First-principles data

## rhombohedral GeSb2S2Te2 [No. 160]
rVV10 results
cell length a: 4.146 Å
length of lattice vector c: 39.40 Å

## chalcopyrite CuTlSe2
DFT-r2SCAN results
cell length a: 5.891 Å
length of lattice vector c: 11.85 Å
ρ: 6.878 g cm⁻³
mean NN distance: 2.488 Å
shortest interatomic distance: 2.410 Å
experimental value: a = 5.83 Å (chalcopyrite, 300 K), density = 7.11 g/cm³ (chalcopyrite, L.T.)

## Si
DFT-r2SCAN results
cell length a: 5.440 Å
ρ: 2.318 g cm⁻³
mean NN distance: 2.356 Å
shortest distance between non-H atoms: 2.356 Å
experimental value: a = 5.43 Å (face-centred cubic), density = 2.3 g/cm³ (298 K, rounded value)

## cadmium telluride CdTe, P_Te center, substituted fraction x = 1/16
DFT-PBE results
cell length a: 6.545 Å
average nearest-neighbor distance at the 4-coordinate dopant site: 2.529 Å
atomic volume change ΔΩ/Ω_0: -2.231 %

## trigonal intermetallic CoPdNi [No. 156]
DFT-PBEsol results
cell length a: 2.591 Å
length of lattice vector c: 6.195 Å

## trigonal Hf2ZrCN2 [No. 164]
DFT-PBEsol results
cell length a: 3.220 Å
length of lattice vector c: 7.884 Å
ρ: 11.46 g cm⁻³
mean NN distance: 2.274 Å
shortest interatomic distance: 2.270 Å

## orthorhombic MgSnGeO5 [No. 38], N_O center (site 6 of 6), substituted fraction x = 1/30
DFT-r2SCAN results
cell length a: 10.02 Å
cell parameter along the b axis: 3.802 Å
length of lattice vector c: 10.01 Å
average nearest-neighbor distance at the 3-coordinate dopant site: 2.032 Å
atomic volume change ΔΩ/Ω_0: 0.954 %

## monoclinic cadmium tin oxide CdSnO3 [No. 12]
DFT-PBE results
cell length a: 12.15 Å
cell parameter along the b axis: 3.301 Å
length of lattice vector c: 7.551 Å

## Ge4STe3 [Cm]
DFT-r2SCAN results
cell length a: 11.98 Å
cell parameter along the b axis: 8.111 Å
length of lattice vector c: 4.413 Å
∠(a, c) of the conventional cell: 95.17 degrees

## rock salt YAs, Ge_As center, substituted fraction x = 1/16
DFT-r2SCAN results
cell length a: 5.828 Å
average nearest-neighbor distance at the 6-coordinate dopant site: 2.910 Å
atomic volume change ΔΩ/Ω_0: 0.111 %

## rhombohedral titanium molybdenum sulfide TiMoS4 [No. 160], P_S center (site 2 of 4), substituted fraction x = 1/16
r²SCAN+D3(BJ) results
cell length a: 3.259 Å
length of lattice vector c: 35.34 Å
average nearest-neighbor distance at the 3-coordinate dopant site: 2.405 Å
atomic volume change ΔΩ/Ω_0: -1.270 %

## hexagonal SbNbS4 [No. 187], W_Nb center, 14.3% W substitution
PBE+D3(BJ) results
cell length a: 3.406 Å
length of lattice vector c: 12.05 Å
average nearest-neighbor distance at the 6-coordinate dopant site: 2.443 Å
atomic volume change ΔΩ/Ω_0: -0.245 %

## cubic intermetallic RuCoAl2 [No. 225]
DFT-PBEsol results
cell length a: 5.812 Å

## trigonal Zr2TiS3Se3 [No. 156], Bi_Zr center (site 2 of 2), substituted fraction x = 1/8
PBE+D3(BJ) results
cell length a: 3.651 Å
length of lattice vector c: 17.32 Å
average nearest-neighbor distance at the 6-coordinate dopant site: 2.760 Å
atomic volume change ΔΩ/Ω_0: 1.286 %

## monoclinic scandium indium gallium oxide Sc2InGaO6 [No. 8], F_O center (next to 1 Ga), substituted fraction x = 1/18
DFT-PBE results
cell length a: 11.79 Å
cell parameter along the b axis: 3.233 Å
length of lattice vector c: 7.151 Å
mean separation between the doped site and its nearest neighbour (NN): 2.135 Å
atomic volume change ΔΩ/Ω_0: 3.541 %

## orthorhombic hafnium zirconium nitride HfZr5N6 [No. 47]
DFT-PBEsol results
cell length a: 3.210 Å
cell parameter along the b axis: 4.538 Å
length of lattice vector c: 9.651 Å

## Fe, thin (001)-oriented layer, ~7 Å thick
DFT-PBE results
cell length a: 2.840 Å
mean NN distance: 2.442 Å

## B20 PtAl [P213]
DFT-r2SCAN results
cell length a: 4.878 Å
experimental value: a = 4.863 Å (FeSi type, powder XRD with LaB6 standard)

## orthorhombic titanium tantalum silicide Ti3Ta2Si3 [No. 40]
DFT-PBEsol results
cell length a: 5.134 Å
cell parameter along the b axis: 7.450 Å
length of lattice vector c: 12.88 Å

## intermetallic TaW, thin (010)-oriented layer, ≈9-Å-thick layer, film plane {110} in the underlying cubic frame
DFT-PBE results
cell length a: 3.238 Å
cell parameter along the b axis: 4.539 Å
mean NN distance: 2.743 Å
vertical distance between the top and bottom atoms: 6.973 Å

## BiSb3Se4Te2, Br_Se center (site 4 of 4) in a sheet, substituted fraction x = 1/8
DFT-PBEsol results
cell length a: 4.203 Å
cell parameter along the b axis: 7.200 Å
vertical distance between the top and bottom atoms: 7.219 Å
average nearest-neighbor distance at the 3-coordinate dopant site: 3.023 Å
ΔA_atom/A_atom: 3.772 %

## HfO2 [P42/nmc], under +1% of biaxial strain in the (001) plane
DFT-PBE results
cell length a: 3.639 Å
length of lattice vector c: 5.201 Å

## MgZnSi2N4 [P21]
DFT-PBE results
cell length a: 5.290 Å
cell parameter along the b axis: 5.059 Å
length of lattice vector c: 6.397 Å
∠(a, c) of the conventional cell: 90.01 degrees

## LaB6 [Pm-3m], Hf substituting for La, 1 in 4
DFT-r2SCAN results
cell length a: 4.135 Å
atomic volume change ΔΩ/Ω_0: -1.269 %